Simulation summary

formula  space group  system  functional  remark  result  experiment
Rb3LuBr6  R-3  -  SevenNet-0 (machine-learned potential)  -  lowest optical phonon at the zone centre (negative if imaginary) 26.00 cm⁻¹  -
Zn₄Se₃Te  Cm, No. 8  -  DFT (r2SCAN)  -  static dielectric constant 9.7  -
GeIn₂Te₄  R3m, No. 160  -  rVV10  -  volume 31.6 Å³/atom  -
Ti₂Ge₃C₅  P3m1, No. 156  -  DFT (LDA)  -  calculated smallest direct gap 1.455 eV  -
Ir₃SnPb₂  R32, No. 155  -  DFT (PBEsol)  -  volume 20.2 Å³/atom  -
β-copper tetraiodomercurate  I4̄2m, No. 121  -3% uniaxial strain along [001]  MACE-MPA-0+D3(BJ) (machine-learned potential)  -  volume 31.9 Å³/atom  unstrained Cu2HgI4 (I-42m): volume 32.45 Å³/atom (diffraction)
LuTi2TaO8  I-4m2  -  DFT (PBEsol)  without LO-TO splitting  highest zone-center phonon frequency 900 cm-1  -
gamma-nitrate of potash  -  +1% biaxial strain in the (10-10) plane  r2SCAN+D3(BJ)  -  mean electron effective mass 2.88 m_e  -
La₂AgIn₃  P3m1, No. 156  at 4.5 GPa  WC  -  calculated band gap 0.00 eV  -
Na₃BrF₂  P3̄m1, No. 164  -  SOGGA11  -  volume 20.4 Å³/atom  -
MgZn₇S₆Se₂  P3m1, No. 156  on the lattice of CdZn7S6Se2  hybrid DFT (HSE06)  -  calculated band gap 2.66 eV  -
Ga₂AlN₃  P3m1, No. 156  -  DFT (PBEsol)  without LO-TO splitting  highest zone-center phonon frequency 746 cm-1  -
ReB2-type ruthenium diboride  -  +2% uniaxial strain along [0001], other dimensions held  hybrid DFT (HSE06)  -  calculated band gap 0.00 eV  unstrained RuB2 (Pmmn): band gap 0 eV (a metal, no gap)
VGaF₆  R3̄, No. 148  +2.25% biaxial strain in the (0001) plane, other dimensions held  HSE12s  -  lowest optical phonon at the zone centre (negative if imaginary) 66.38 cm⁻¹  -
ScPd₅Al₄  P4/mmm, No. 123  -  hybrid DFT (HSE06)  doubtful: it includes the strain energy of another functional's geometry  formation energy -1.05 eV/atom  -
Ga2AlTe3  C2/m  -1.2% uniaxial strain along [010]  r2SCAN+D3(BJ)  -  energy relative to the unstrained cell 0.937 meV/atom; uniaxial stress, positive in tension -0.822 GPa  -
CaLa₂Zn  P4/mmm, No. 123  -1.6% biaxial strain in the (100) plane  PET-OMat-S (machine-learned potential)  -  energy relative to the unstrained cell 2.249 meV/atom; mean in-plane stress, positive in tension -0.666 GPa  -
Cs₂Ag₂ZnHgSe₄  C222, No. 21  -  AM05  -  volume 27.4 Å³/atom  -
Fr₄ZnSb₂  R3̄m, No. 166  -  DFT (PBEsol)  -  formation energy -0.37 eV/atom  -
TaNb₂N₃  Amm2, No. 38  -  optB88-vdW  -  volume 11.1 Å³/atom  -
Mg2TeO5  Cmcm  -  GAM  -  volume 12.5 Å³/atom  -
selenious anhydride  Aea2, No. 41  -  evGW0@r2SCAN  -  calculated band gap 3.66 eV  -
Cr₈MgGa  P1̄, No. 2  -  DFT (r2SCAN)  -  density of states within about 0.4 eV of the Fermi level 0.730 states/eV per atom; highest zone-centre vibration of the computed cell 409.9 cm⁻¹; energy of mixing from Cr4Mg and Cr4Ga in the I4/m structure -5.035 meV/atom  -
LaAgF₄  P4/mmm, No. 123  -  DFT (r2SCAN)  doubtful  hole mass (harmonic mean over directions) 7.110 m_e  -
Ca₄AsSe₂Cl  I4/mmm, No. 139  -  PBE0  -  bulk modulus 44 GPa  -
CsRbSbF₅  Amm2, No. 38  +1.6% biaxial strain in the (100) plane, other dimensions held  DFT (PBEsol)  without LO-TO splitting  highest zone-center phonon frequency 520 cm-1  -
Mo5RuCuAl  Pmm2  -  DFT (PBEsol)  -  phonon-limited resistivity at 300 K 38.3 μΩ cm  -
hexagonal tungsten monocarbide  P6̄m2, No. 187  +4.5% shear strain between [0001] and [11-20]  DFT (PBEsol)  -  lowest optical phonon at the zone centre (negative if imaginary) 541.3 cm⁻¹  -
ZnPbGeO₄  Pmc2₁, No. 26  -  DFT (r2SCAN)  -  formation energy -1.07 eV/atom  -
ZrPd3Au2  Cmmm  -  DFT (PBEsol)  -  formation energy -0.58 eV/atom  -
BaRh₃B₂  P6/mmm, No. 191  -  SevenNet-0 (machine-learned potential)  -  volume 14.5 Å³/atom  -
Sc4AsSbPBi  P2/m  -  DFT (LDA)  -  density of states within about 0.4 eV of the Fermi level 0.189 states/eV per atom  -